formula & space group & system & method & volume [Å³ per atom] & lab value \\
\hline
yttrium phosphate (YPO4) & #180 & - & DFT (PBEsol) & 20 & YPO4 (I41/amd): volume = 11.87 Å³/atom (diffraction) \\
Si & Ia-3 & -3% uniaxial strain along [110] & GFN1-xTB (tight binding) & 20 & unstrained Si (Ia-3): volume = 18.26 Å³/atom (diffraction) \\
Ga5CoDy & #123 & - & DFT (PBEsol) & 16 & - \\
C7H4Cl2O & #4 & - & rVV10 & 12 & volume = 12.56 Å³/atom (120 K, diffraction) \\